First-principles data

MoCuCo2 in P4/mmm, on the lattice of TaCuCo2 by DFT (PBE) -> net spin moment 0.0 μ_B/atom
VSnS2Se2 in P3m1, +1.6% biaxial strain in the (0001) plane by LDA (VWN) -> net spin moment 0.2 μ_B/atom
CrCsP2Se7 in C2 by HSEsol -> net spin moment 0.3 μ_B/atom
MoVS2Se2 in P-6m2 by r2SCAN meta-GGA -> net spin moment 0.2 μ_B/atom
FeMnNi6 in P4/mmm, under biaxial strain of +1.2% in the (110) plane by DFT (PBEsol) -> net spin moment 1.2 μ_B/atom
Fe4Pt in R-3m by DFT (PBEsol) -> net spin moment 2.3 μ_B/atom
AgCrO3Tl in Pnma by PBE+U -> net spin moment 0.5 μ_B/atom
CoMn2Ni in Pmmm by DFT (PBE) -> net spin moment 0.0 μ_B/atom
MnW in R-3m by DFT (PBE) (remark: not the ground state; doubtful) -> net spin moment 0.6 μ_B/atom
Rb2Co3S4 in Fmmm by WC -> net spin moment 0.3 μ_B/atom
CoFe in Cmmm, pressure: 2 GPa by DFT (PBE) -> net spin moment 2.2 μ_B/atom [experiment: CoFe (Pm-3m) at ambient pressure: saturation moment per atom 2.4 μB (nearly complete atomic order)]
BCo6HfZr in P4mm, under biaxial strain of -2.4% in the (100) plane by DFT (PBE) -> net spin moment 0.3 μ_B/atom
Ga3Hf2Mn in Pbcm by DFT (PBE) -> net spin moment 0.5 μ_B/atom
CuNaO6V2 in C2/c by PBE+U -> net spin moment 0.0 μ_B/atom
Fe3Se4 in C2/m, -1.6% biaxial strain in the (010) plane by DFT (PBEsol) -> net spin moment 0.4 μ_B/atom [experiment: unstrained Fe3Se4 (C2/m): saturation moment per atom 0.1286 μB (powder, experimental value quoted from Lambert-Andron 1969)]
CrHfCN in P4/mmm by WC -> net spin moment 0.6 μ_B/atom